We ran CHGNet 0.3.0 (machine-learned potential) on NaBi (space group P4/mmm) and found that its lowest optical phonon at the zone centre (negative if imaginary) is 62.07 cm⁻¹. We ran r²SCAN on B-Nb₂O₅ (space group C2/c) (-1.6% strain applied along the [010] axis) and found that its mean electron effective mass is 1.23 electron masses. Measurements on Nb2O5 (α) find an electron mass of 4 m_e (oxygen-deficient, n-type, Seebeck effect). We ran HSE06 on ScPb₂NbO₆ (space group P4/mmm) (at the lattice parameters of LuPb₂NbO₆) and found that its calculated smallest direct gap is 2.510 eV. Measurements on unstrained ScPb2NbO6 (alloy, Pm-3m) find a band gap of 3.2 eV (optical absorption edge). We ran PBEsol on NiPdSi₂ (space group P2₁) (external pressure of 4 GPa) and found that its calculated band gap is 0.0 eV. When SrI₂ (space group Fm3̄m) (biaxially strained by +3% in the (001) plane) is calculated with r²SCAN, the hole mass (harmonic mean over directions) is 0.639 m_e, the energy relative to the unstrained cell is 12.87 meV/atom and the mean in-plane stress, positive in tension is 1.543 GPa. We ran HSE06 on cubic PbZrO₃ (space group Pm3̄m) and found that its calculated smallest direct gap is 3.469 eV. When Pt₂NiCuAl₅ (space group P3m1) (+0.75% strain applied along the [0001] axis) is calculated with PBEsol (remark: doubtful), the energy relative to the unstrained cell is 0.106 meV/atom. We ran MACE-MPA-0 (machine-learned potential) on Pb5STe4 (space group C2/m) and found that its bulk modulus is 39 GPa. We ran PBE+U on Gd₄PtGa₁₂ (space group Im3̄m) and found that its largest spin moment on one atom is 6.930 μB. When a sheet of VOBr (uniaxially strained by +4% along a shortest lattice vector, transverse dimensions unchanged) is calculated with PBE, the density of states within about 0.2 eV of the Fermi level is 0.768 states/eV per atom, the spin polarisation near the Fermi level is 100 %, the largest spin moment on one atom is 1.900 μB, the energy relative to the unstrained cell is 10.46 meV/atom and the uniaxial stress, positive in tension is 3.906 N/m. When ordered Ca₀.₅Sr₀.₅SnO₃ (space group P4/mmm) is calculated with PBEsol, the bulk modulus is 159 GPa. When ordered W₀.₂₅Mo₀.₇₅S₁.₅Se₀.₅ (space group Pm) (-1% strain applied along the [010] axis) is calculated with GLLB-SC (remark: doubtful), the mean electron effective mass is 0.71 electron masses. When PrAuCd (space group P6₃/mmc) is calculated with PBE, the net magnetic moment is 0.8 μB per atom. When LiBeAs (space group P4/nmm) is calculated with LDA, the volume is 14 Å³ per atom. Experiment gives it a volume of 14.57 Å³/atom (diffraction). We ran PW91 on LuIn₂Ge (space group P4/mmm) and found that its density of states within about 0.2 eV of the Fermi level is 0.403 states/eV per atom, its mean Fermi velocity is 7.509 10⁵ m/s, its shear modulus (Hill average) is 22.79 GPa, its Young's modulus (Hill average) is 60.78 GPa, its elastic constant C11 is 93.59 GPa and its elastic constant C12 is 46.46 GPa. When H₄ScNF₄ (space group I4/mcm) is calculated with PBE+D3(BJ), the density is 2.255 g/cm³, the mean distance to the nearest neighbour is 1.520 Å, the lattice constant a is 5.521 Å, the lattice constant c is 13.43 Å and the mean distance from the Sc site to its 6 nearest neighbours is 2.020 Å. We ran PET-OMAD-S (machine-learned potential) on purple plague (AuAl2) (space group Fm-3m) (+1% uniaxial strain along [111]) and found that its energy relative to the unstrained cell is 0.646 meV/atom and its uniaxial stress, positive in tension is 1.174 GPa. When ordered Ba₀.₅Sr₀.₅TiO₃ (space group Amm2) is calculated with LDA (remark: doubtful), the hole mass (harmonic mean over directions) is 1.230 m_e. When tetragonal HfO₂ (biaxially strained by -1% in the (001) plane) is calculated with PBEsol (remark: doubtful), the static dielectric constant is 45. In the lab, unstrained HfO2 (phase not stated) shows a static permittivity of 25 (298 K). We ran PET-OMat-S (machine-learned potential) on Sn2GeSiO8 (space group I-4) (+0.75% biaxial strain in the (100) plane) and found that its energy relative to the unstrained cell is 0.610 meV/atom and its mean in-plane stress, positive in tension is 1.192 GPa. We ran PBE on ZrWN2 (space group R-3m) and found that its formation energy is -0.9 eV per atom. When WC-type VN (+3% strain applied along the [11̄00] axis) is calculated with WC, the density of states within about 0.2 eV of the Fermi level is 0.157 states/eV per atom. When ordered Zr₀.₅Ti₀.₅O₂ (space group Pc) is calculated with PBEsol (remark: doubtful), the hole mass (harmonic mean over directions) is 2.754 m_e. When γ-HMnO2 (space group P21/c) (at 8 GPa) is calculated with WC, the net magnetic moment is 0.0 μB per atom.